{"formula": "L11 CoPt", "sg": "R-3m, #166", "case": "(11-20) surface plane, slab thickness = 8.0 Å", "xc": "GGA-PBEsol", "density of electronic states g(E) within roughly 0.2 eV on either side of the Fermi level [states/eV per atom]": 1.273, "degree of spin polarisation around EF [%]": -68.42, "largest on-site spin moment [μ_B]": 2.017}
{"formula": "Si4GeSn3", "sg": "Cm, #8", "case": "neutral vacant Si site (VSi) (site 2 of 3), supercell of 32 atoms", "xc": "GGA-PBE", "density of electronic states g(E) within roughly 0.4 eV on either side of the Fermi level [states/eV per atom]": 0.203}
{"formula": "CsInI2", "sg": "P-3m1, #164", "case": "(10-10) surface plane, slab thickness = 13.4 Å", "xc": "GGA-PBEsol", "E_vac − E_CBM [eV]": 2.78}
{"formula": "IrCoSi4", "sg": "P4/mmm, #123", "case": "(101) surface plane, slab thickness = 12.8 Å", "xc": "r²SCAN", "surface energy γ [J/m²]": 1.24}
{"formula": "Sc3Al", "case": "(111) thin film, thickness of about 10 Å, with substitution of the outermost Sc by Zr", "xc": "LDA", "calculated band-gap energy [eV]": 0.00}
{"formula": "Pb5S4Se", "sg": "C2/m", "xc": "r²SCAN", "remark": "doubtful", "hole conductivity effective mass (directional harmonic mean) [mₑ]": 0.148}
{"formula": "MgPd5P", "sg": "P4/mmm, #123", "case": "neutral Mg on the Pd site (MgPd) (12-fold site), 28-atom host supercell, chemical potentials taken from the elemental phases", "xc": "r²SCAN", "energy of formation [eV]": -0.24}
{"formula": "Ge2SeTe", "sg": "P2_1/m, #11", "case": "2D form, 2 monolayers", "xc": "GLLB-SC", "calculated minimum vertical band gap [eV]": 1.449}
{"formula": "AlGaI6O18", "sg": "P3, #143", "xc": "HSE06@PBE", "calculated band-gap energy [eV]": 4.91}
{"formula": "Ga2TeS", "sg": "Pmn21", "xc": "GGA-PBEsol", "mean atomic volume [Å^3/atom]": 27.4}
{"formula": "KMnO2", "sg": "Pnma, #62", "case": "neutral vacant O site (VO) (5-fold site), supercell of 32 atoms", "xc": "rSCAN", "net spin magnetic moment per cell [μ_B]": 1.998, "largest on-site spin moment [μ_B]": 4.042}
{"formula": "WSSe", "sg": "P3m1, #156", "case": "2D form, 1 layer thick", "xc": "GGA-PBEsol", "remark": "doubtful", "ionisation energy [eV]": 5.80}
{"formula": "TaSnS3Se", "sg": "Pm, #6", "case": "2D form, 1 layer thick", "xc": "r2SCAN+D3(BJ)", "density of electronic states g(E) within roughly 0.2 eV on either side of the Fermi level [states/eV per atom]": 0.387}
{"formula": "TaNb5N6", "sg": "P-6m2, #187", "case": "Ti dopant on a Nb site (TiNb) (site 2 of 3), x_Ti = 20%", "xc": "optB88-vdW", "density of electronic states g(E) within roughly 0.4 eV on either side of the Fermi level [states/eV per atom]": 0.308}
{"formula": "titanium tribromide", "sg": "R-3, #148", "case": "2D form, 2 monolayers", "xc": "r2SCAN+rVV10", "work function Φ [eV]": 5.23}
{"formula": "MgCdHgTe3", "sg": "Imm2", "xc": "PET-OMAD-S (machine-learned potential)", "heat of formation [eV/atom]": -0.44}
{"formula": "bismuth antimonide", "sg": "P2_1/m, #11", "case": "(010) surface plane, slab thickness = 4.5 Å", "xc": "rVV10", "work function Φ [eV]": 4.34}
{"formula": "ZrTiSi4", "sg": "F222, #22", "xc": "GGA-PBE", "lattice parameter a [Å]": 4.966, "lattice parameter b [Å]": 8.492, "cell parameter along the c axis [Å]": 8.808, "D_calc [g cm⁻³]": 4.497, "mean nearest-neighbour distance [Å]": 2.608, "separation of the closest pair of atoms [Å]": 2.589}
{"formula": "TaNbO5", "sg": "Pmm2, #25", "case": "N dopant on an O site (NO) (site 3 of 6), x_N = 10%", "xc": "RPBE", "net spin magnetic moment per cell [μ_B]": 1, "largest on-site spin moment [μ_B]": 0.690}
{"formula": "In5GaTe6", "case": "2D form", "xc": "GGA-PBEsol", "E_vac − E_CBM [eV]": 3.90}
{"formula": "AlGa3N4", "sg": "Cm, #8", "xc": "GGA-PBEsol", "lattice parameter a [Å]": 11.65, "lattice parameter b [Å]": 3.164, "cell parameter along the c axis [Å]": 5.476, "D_calc [g cm⁻³]": 5.446, "mean nearest-neighbour distance [Å]": 1.919, "β angle of the conventional unit cell [degrees]": 118.0}
{"formula": "alpha-PbO2-type germanium oxide", "xc": "MACE-MPA-0+D3(BJ) (machine-learned potential)", "mean atomic volume [Å^3/atom]": 9.4, "experiment": "GeO2 (P42/mnm): volume 9.22 Å³/atom (diffraction)"}
{"formula": "LiAg", "case": "(10-10) thin film, thickness: approx. 8 Å", "xc": "GGA-PBE", "lattice parameter a [Å]": 2.935, "lattice parameter b [Å]": 8.898, "mean nearest-neighbour distance [Å]": 2.729, "vertical distance between the top and bottom atoms [Å]": 7.107}
{"formula": "Ti3Ge2Si4", "sg": "C222, #21", "xc": "optB88-vdW", "heat of formation [eV/atom]": -0.39}